Computed values

At the PET-OMAD-S (machine-learned potential) level, Pb₄Sn₃S₆Se (Cm) (uniaxially strained by +2% along [010]) shows a volume per atom of 25.3 Å³ per atom.

According to PET-OMAD-S+D3(BJ) (machine-learned potential), phenacite-type Zn₂GeO₄ has a volume per atom of 13.1 Å³ per atom. As measured, it has a volume of 13.41 Å³/atom (diffraction).

According to EAM (force field), Ti2FeCo2 (Immm) has a volume per atom of 14.2 Å³ per atom.

At the HSE06 level, the Pd-Sn-Bi compound PdSn₃Bi₃ (I4mm) shows a volume per atom of 26.9 Å³ per atom.

According to r2SCAN, Y3AlN (Pm-3m) has a volume per atom of 21.7 Å³ per atom.

According to PET-OMat-S (machine-learned potential), ordered La₄WTe₂Se₀.₅S₀.₅ (C2/m) has a volume per atom of 31.8 Å³ per atom.

According to WC, the Mn-Al compound MnAl (Pm-3m) (uniaxially strained by -0.75% along [111]) has a volume per atom of 12.4 Å³ per atom.

According to Tersoff (force field), 4H-SiC (initial space group P63mc) has a volume per atom of 10.1 Å³ per atom. Experiment gives SiC (24-layer polytype, R3m) a volume of 10.37 Å³/atom (diffraction).

At the r2SCAN level, ordered Hf₀.₅Ti₀.₅NbO₄ (P2/m) shows a volume per atom of 11.7 Å³ per atom.

According to rVV10, OsS₂Br₁₂ (C2/m) has a volume per atom of 31.4 Å³ per atom.

At the rVV10 level, tantalum titanium selenide (TaTi₂Se₆) (C2/m) (ε_biax = -2.4% in the (001) plane) shows a volume per atom of 22.8 Å³ per atom.

According to PET-OMat-S (machine-learned potential), Ca2Ga2O5 (Ima2) (-2% biaxial strain in the (001) plane) has a volume per atom of 12.2 Å³ per atom.

According to PBEsol, chalcopyrite CuAlS₂ (I-42d) (ε_biax = +2% in the (110) plane) has a volume per atom of 18.5 Å³ per atom. In experiments on unstrained CuAlS2 (I-42d), the volume is 18.38 Å³/atom (diffraction).

At the PBEsol level, AgAlSe₂O₈ (C2/m) (at a pressure of 6 GPa) shows a volume per atom of 11.7 Å³ per atom.

At the r2SCAN level, SrCaMg2Ag4 (Pmm2) shows a volume per atom of 24.4 Å³ per atom.

According to PBEsol, scandium zinc aluminum oxide (ScZn₃AlO₆) (R3m) (at a pressure of 4.5 GPa) has a volume per atom of 10.9 Å³ per atom.

According to MS1, the Nb-Au-Ga compound NbAuGa (P6₃/mmc) has a volume per atom of 16.4 Å³ per atom.

At the PET-OMat-S (machine-learned potential) level, ordered Rb₀.₅Na₀.₅PbSb (P3m1) shows a volume per atom of 38.2 Å³ per atom.

According to HISS+SOC, the La-Au-Li compound LaAu₂Li₂ (I4/mmm) has a volume per atom of 21.5 Å³ per atom.

At the SevenNet-l3i5 (machine-learned potential) level, AgInMnTe2 (I-4m2) shows a volume per atom of 29.3 Å³ per atom.

According to PBEsol, Hf2AlO (P63/mmc) has a volume per atom of 15.2 Å³ per atom.

According to PET-MAD-S 1.6+D3(BJ) (machine-learned potential), gallium vanadium oxide (GaVO₄) (I4₁/amd) has a volume per atom of 11.4 Å³ per atom.

At the rSCAN level, the Ba-Cu-Zn compound BaCuZn₂ (R-3m) shows a volume per atom of 23.6 Å³ per atom.

According to r2SCAN, the Ti-Co-Ir compound TiCo₄Ir₃ (I4/mmm) (at a pressure of 9 GPa) (remark: doubtful) has a volume per atom of 12.6 Å³ per atom.

At the SCAN level, the Ti-Ag compound TiAg (P4/mmm) shows a volume per atom of 16.6 Å³ per atom. When TiAg (P4/mmm) is measured, the volume is 17.17 Å³/atom (diffraction).

At the rVV10 level, C₁₁H₂₄Cl₆Ga₂Te₂ (P-1) shows a volume per atom of 12.9 Å³ per atom.

At the rev-vdW-DF2 level, molybdenum tin telluride (MoSnTe₄) (Cmc2₁) shows a volume per atom of 28.6 Å³ per atom.

At the r2SCAN level, cesium rubidium rhenium oxide (CsRb₂ReO₄) (P-42₁m) shows a volume per atom of 22.2 Å³ per atom.

According to SevenNet-l3i5 (machine-learned potential), Cu2NF (I41/amd) has a volume per atom of 10.6 Å³ per atom.

At the MACE-MPA-0 (machine-learned potential) level, TaRuCoNi (Pmmm) shows a volume per atom of 13.2 Å³ per atom.

At the PET-OMat-S+D3(BJ) (machine-learned potential) level, ordered Cs₂AuP₀.₅Sb₀.₅ (Amm2) shows a volume per atom of 37.6 Å³ per atom.

At the r²SCAN+D3(BJ)-ATM level, AgTeS2 (Pmn21) shows a volume per atom of 24.2 Å³ per atom.